MgGa2S2Se2 (space group C2)
functional: SevenNet-l3i5 (machine-learned potential)
volume: 24.6 Å³/atom

K2ReCl3Br3 (space group R3m)
functional: PBE
volume: 31.2 Å³/atom

cubic BSb
functional: r²SCAN+rVV10
volume: 17.9 Å³/atom

Mg₃Y₂Sb₄ (magnesium yttrium antimonide) (space group P4̄3m)
functional: r2SCAN
volume: 35.4 Å³/atom

ordered MgSe₀.₅Te₀.₅ (space group R3m)
functional: LAK
volume: 30.4 Å³/atom

Sr₂IrMnO₆ (strontium iridium manganese oxide) (space group P2₁/c)
functional: PBE+U
volume: 13.1 Å³/atom

B₂NP (space group R3m), biaxial ε∥ = -0.8%, (0001) plane
functional: PBEsol
volume: 8.6 Å³/atom

Y₂MgZrO₆ (yttrium magnesium zirconium oxide) (space group P2₁/c)
functional: PBE
volume: 12.4 Å³/atom

InGa2P3 (space group R3), at 3 GPa
functional: PET-OMAD-S (machine-learned potential)
volume: 21.0 Å³/atom

Gd₂TiN₃ (gadolinium titanium nitride) (space group Immm), biaxial ε∥ = +1%, (100) plane
functional: SevenNet-0 (machine-learned potential)
volume: 13.5 Å³/atom

Ge₂SbGaTe₅ (space group P3m1)
functional: rev-vdW-DF2
volume: 28.3 Å³/atom

chalcopyrite CuGaSe₂ (space group I4̄2d), biaxial ε∥ = +3%, (001) plane
functional: MACE-MPA-0 (machine-learned potential)
volume: 23.2 Å³/atom
experiment: unstrained CuGaSe2 (I-42d): volume 21.76 Å³/atom (293 K, diffraction)

WMoS₂Te₂ (space group P6̄m2), [0001] axis strained uniaxially by -0.5%
functional: PBE+D3(BJ)
volume: 20.3 Å³/atom

LiTaO₃ (lithium tantalum oxide) (space group P4/mbm)
functional: PBE
volume: 11.6 Å³/atom
experiment: LiTaO3 (R3c): volume 10.57 Å³/atom (293 K, diffraction)

Y2PTe2S (space group P-3m1), at 2 GPa
functional: PBE
volume: 23.9 Å³/atom

Co-Pd compound Co₅Pd (space group Amm2), biaxial ε∥ = +3%, (001) plane
functional: PBEsol
volume: 11.6 Å³/atom

HfSnSi₂O₈ (space group Immm)
functional: RPBE
volume: 10.6 Å³/atom

ordered Ga₀.₅In₀.₅N (space group Cm)
functional: LDA
volume: 13.2 Å³/atom

Au-Cu-Pb-Sn compound AuCuPb₄Sn₄ (space group C2)
functional: PBEsol
volume: 25.7 Å³/atom

InBiGaAlSb₄ (space group Aem2)
functional: PET-OMAD-S (machine-learned potential)
volume: 33.5 Å³/atom

Co4HfNbSi4 (space group Cmmm)
functional: r2SCAN
volume: 12.9 Å³/atom

simple cubic Sn
functional: LDA
volume: 27.0 Å³/atom
experiment: Sn (I41/amd): volume 27.05 Å³/atom (diffraction)

ZrN (zirconium nitride) (space group P6₃/mmc)
functional: AM05
volume: 11.7 Å³/atom
experiment: ZrN (Fm-3m): volume 11.99 Å³/atom (diffraction)

Cs-Au compound CsAu (space group Pm3̄m), [111] axis strained uniaxially by -2.25%
functional: PBE
volume: 41.3 Å³/atom
experiment: unstrained CsAu (Pm-3m): volume 38.60 Å³/atom (293 K, diffraction)